Computed values

Within PBE, the (100) surface of BiSi2NbO8 in I-4m2 (3.4 Å film) is found to have an EA of 5.27 eV.
Within revPBE, tin incorporated on the niobium sublattice in cubic Co4NbTi in F-43m (1 in 4) is found to have a DOS within ~0.4 eV of EF of 1.393 states/eV per atom, a spin polarization near the Fermi level of -19.92 % and a max. atomic spin moment ms of 0.515 Bohr magnetons.
Within r2SCAN, orthorhombic bismuth orthophosphate in Cmcm is found to have a cell volume per atom of 13.4 Å3/atom. In the lab, BiPO4 (P21/m) shows a volume of 13.44 Å³/atom (diffraction).
monoclinic Ge2STe in Cm was studied in AM05, where its calculated minimum direct energy gap equals 0.402 eV.
The (100) surface plane of tetragonal Bi5GaIn4 in I-4m2 (9.6 Å film) was studied in PBE, where its surface formation energy equals 0.25 J m-2.
The (110) surface plane of tetragonal WGeSi in I4mm (11.5 Å film) was studied in PBEsol, where its DOS within ~0.2 eV of EF equals 0.587 states/eV per atom.
Within PBE, the (10-10) surface plane of trigonal Al3Ga3As2PSb3 in P31m (12.5 Å film) is found to have a mean distance to the closest neighbouring atom of 2.493 Å, a film thickness measured between the outermost atomic centers of 11.39 Å and a shortest interatomic distance d_min of 2.394 Å.
Within PET-MAD-S 1.6 (machine-learned potential), La2MgZn in P4/mmm is found to have a K0 of 35 GPa.
The (110) surface plane of Heusler Ni2MnSb in Fm-3m (6.3 Å film) was studied in r²SCAN+rVV10, where its magnetic moment per atom equals 1.17 μB/atom.
Arsenic incorporated on the silicon sublattice (next to 1 Si) in tetragonal Ba5Si3 in P4/ncc (1 in 12) was studied in vdW-DF-C09, where its DOS within ~0.4 eV of EF equals 0.562 states/eV per atom.
A (010) film of silicon(IV) oxide (about 9 Å thick, with Se for the outermost O) was studied in PBE, where its ionization energy equals 5.70 eV.
Within RPBE, monoclinic Sn2Si4C5Ge in Cm (remark: doubtful: it includes the strain energy of another functional's geometry) is found to have an E_f of 0.43 eV atom⁻¹.